First-principles data

Q: What does DFT (LDA) give for trigonal RuCo2Si6 (P-3m1) (-1% (11-20) biaxial strain)?
A: The volume is 12.8 Å³/atom.

Task: estimate the DFT (LDA) result for trigonal GeBi4Te7 (P-3m1) ([1-100], [0001] shear strain component = +4.5%).
Answer: theoretical smallest direct gap 0.296 eV
As measured, unstrained GeBi4Te7 (P-3m1) has a band gap of 0.22 eV (0 K).

Task: estimate the DFT-PBE result for elpasolite Rb2NaYF6 (Fm-3m).
Answer: volume 18.2 Å³/atom
In experiments on Rb2NaYF6 (Fm-3m), the volume is 17.59 Å³/atom (diffraction).

Task: estimate the DFT-PBEsol result for tetragonal AgLi3H8N4 (I-4).
Answer: volume 8.2 Å³/atom